formula  space group  case  measured  functional  calculated band gap [eV]
tetragonal Ba$_{3}$InS$_{4}$Cl  I4/mcm, #140  at the r2SCAN+rVV10 geometry  -  evGW0  4.73
fergusonite lanthanum orthoniobate  -  -  optical gap 4.35 eV (from a fit that allows for excitons, at an unstated temperature, by diffuse reflectance, on a powder)  HSE06+D3  5.30
Ba3P3O10Cl  Pca21  -  -  HSE06+D3  7.20
Bi6Cu3S10I  Pnma  on the r2SCAN structure  -  HISS  1.68
cubic europium hexaboride (EuB$_{6}$)  Pm$\bar{3}$m, #221  -  -  HSE06+D3  0.00
ZnIn2Te4  I-4  -  band gap 1.4 eV (indirect, photoconductivity)  AM05  0.91
monoclinic Ba$_{2}$V$_{4}$Te$_{3}$O$_{18}$  C2/c, #15  r2SCAN-optimized structure  -  CAM-B3LYP  7.24
orthorhombic bismuth selenide iodide (BiSeI)  Pnma, #62  at the r2SCAN+rVV10 geometry  optical gap 1.29 eV (roughly, at an unstated temperature, by diffuse reflectance, on a single crystal)  HISS  2.41